Computed values

crystal & case & theory & calculated max. energy gap near E_F [eV] & calculated energy gap between occupied and unoccupied states [eV] & measured \\
\hline
MgO & F_{O}, 12.5% F doping & DFT (PBEsol) & 3.605 & 0.000 & undoped MgO (Fm-3m): band gap = 7.8 eV \\